Simulation summary

According to GGA-PBEsol, the CuO (101) surface (P4₂/mmc) (thickness t = 5.0 Å) has a surface energy σ of 0.64 J m⁻².
According to r²SCAN, a slab model of the (110) surface of MoNiSi (film thickness ~10 Å, plane indexed on the ordered lattice, Nb replacing the outermost Mo atoms) (remark: doubtful) has an electron work function of 4.50 eV.
According to GGA-PBEsol, a neutral Si-on-N antisite in willemite-II Si₃N₄ (simulation box of 28 atoms) has a cell spin magnetic moment of 1 μ_B and a largest local magnetic moment (spin contribution) of 0.233 μ_B.
At the GGA-PBEsol level, CdBiS₂Br (C2/m) shows an atomic volume of 24.3 A^3/atom. As measured, CdBiS2Br (C2/m) has a volume of 24.94 Å³/atom (293 K, diffraction).
At the GGA-PBE level, the ordered Ta₀.₅Nb₀.₅Al₃ (010) surface (C2/m) (thickness t = 7.7 Å) shows a density of states within about 0.2 eV of the Fermi energy of 0.587 states/eV per atom.
At the PBE+D3(BJ) level, a sheet of In2GaSe3 (Cm) (2 layers) shows an IP of 5.57 eV.
At the rSCAN level, the hexagonal-diamond Ge (0001) surface (H-terminated 16.5 Å slab) shows an IP of 4.33 eV.
At the GGA-PBE level, the Pb₃C₂Ge (112̄0) surface (P3m1) (thickness t = 6.0 Å) shows a surface energy σ of -0.24 J m⁻².
According to GGA-PBE, Fe replacing Mn (site 1 of 3) in Mn₅O₈ (C2/m) (1 out of 10) (remark: doubtful: the moment doesn't fit the electron count, so bands are partly filled on this k-mesh) has a cell spin magnetic moment of 1.28 μ_B and a largest local magnetic moment (spin contribution) of 3.554 μ_B.
According to GGA-PBEsol, Pb replacing Cu in InCu₃O₂ (R3̄m) (16.7% Pb substitution) has an a-axis lattice constant of 5.894 Å, a lattice parameter c of 9.620 Å, a ⟨d_NN⟩ (dopant site, 2-fold coordination) of 2.760 Å and a volumetric strain based on volume per atom of 4.625 %.
At the GGA-PBE level, the Si₂GeN₄ (010) surface (P2₁/m) (thickness t = 5.9 Å) (remark: doubtful: it includes the strain energy of another functional's geometry) shows a surface energy σ of 2.35 J m⁻².
According to GGA-PBE, MnFeNi2 (Pmmm) has a formation energy per atom of -0.01 eV/atom.
According to PET-OMat-S (machine-learned potential), the fluorite-type NiSi₂ (111) surface (thickness t = 18.7 Å) has a surface energy σ of 1.11 J m⁻².
According to GGA-PBEsol, the wurtzite MgTe (112̄0) surface (P6₃mc) (thickness t = 16.0 Å) has an IP of 5.89 eV.
At the LDA level, a 2D sheet of VReSe₃S shows an alloy formation energy referenced to the corresponding VReS₄ and VReSe₄ sheets of 5.043 meV per atom.
At the GGA-PBEsol level, Pb₆SeS₂Te₃ (Cm) shows an atomic volume of 29.9 A^3/atom.
At the LDA level, the Ni₄InSb (112̄0) surface (P6̄m2) (thickness t = 8.6 Å) shows an electron work function of 4.77 eV.
At the HSE level, a 2D sheet of W₃S₄Se₂ (Cm) (N = 2 layers) (remark: doubtful) shows a CBM depth below vacuum of 4.33 eV.
According to SevenNet-l3i5 (machine-learned potential), a neutral Zn vacancy (site 4 of 7) in MgZn7O8 (P3m1) (48-atom cell, from the pure elements) has a ΔE_f of 5.04 eV.
According to rev-vdW-DF2, Cr₃AlO₄Cl₄ (Amm2) has a harmonic mean of the directional hole effective masses of 0.998 mₑ and a largest local magnetic moment (spin contribution) of 2.826 μ_B.
According to r²SCAN, the ordered Mg₀.₅Zn₀.₅S₀.₅Se₀.₅ (112̄0) surface (R3m) (thickness t = 8.0 Å) has a theoretical E_g (direct) of 3.033 eV.
According to r²SCAN, a neutral In-on-Sc antisite in InScAlN₃ (P3m1) (24-atom supercell, elemental reference states) has a ΔE_f of 4.77 eV.
According to GGA-PBE, Zn replacing Al (12-fold site) in Y₃Ti₃Al₂C₂ (Cmm2) (1 out of 6) has a substitution energy of 0.51 eV.
At the GGA-PBE level, Bi replacing Sb in InGa₂As₂Sb (P3m1) (1 out of 4) (remark: doubtful: it includes the strain energy of another functional's geometry) shows a substitution energy of 0.47 eV.
According to SevenNet-l3i5 (machine-learned potential), FeB-type TiSi (Pnma) has an atomic volume of 14.9 A^3/atom.
At the GGA-PBEsol level, a neutral Cd-site vacancy (site 1 of 3) in Cd₃Zn₃S₅Se (P3m1) (simulation box of 36 atoms) shows a theoretical largest energy gap near the Fermi level of 1.085 eV and a theoretical E_gap (HOMO-LUMO) of 0.000 eV.
At the SevenNet-0 (machine-learned potential) level, ZnGeN2 (R3m) shows a formation energy per atom of -0.08 eV/atom.
At the TPSS level, β-W-type Nb₃In shows a density of states within about 0.4 eV of the Fermi energy of 1.328 states/eV per atom.
At the GGA-PBE level, the PtNiSi₂ (010) surface (Pmc2₁) (thickness t = 5.8 Å) shows a density of states within about 0.2 eV of the Fermi energy of 0.630 states/eV per atom.
According to HSE06@PBE, a sheet of Janus SnSSe (P3m1) (4 layers) (remark: doubtful) has an IP of 6.84 eV.
According to GGA-PBEsol, a slab model of the (001) surface of TaC (around 9 angstroms thick, outermost tantalum swapped out for titanium) has a ⟨d_NN⟩ of 2.119 Å, a vertical distance between the top and bottom atoms of 6.584 Å and a distance from a substituent to the closest unsubstituted atom of the slab of 2.056 Å.
According to LDA, the K₅Ba₂Sb₃ (100) surface (I4/mmm) (thickness t = 11.6 Å) has a surface energy σ of 0.43 J m⁻².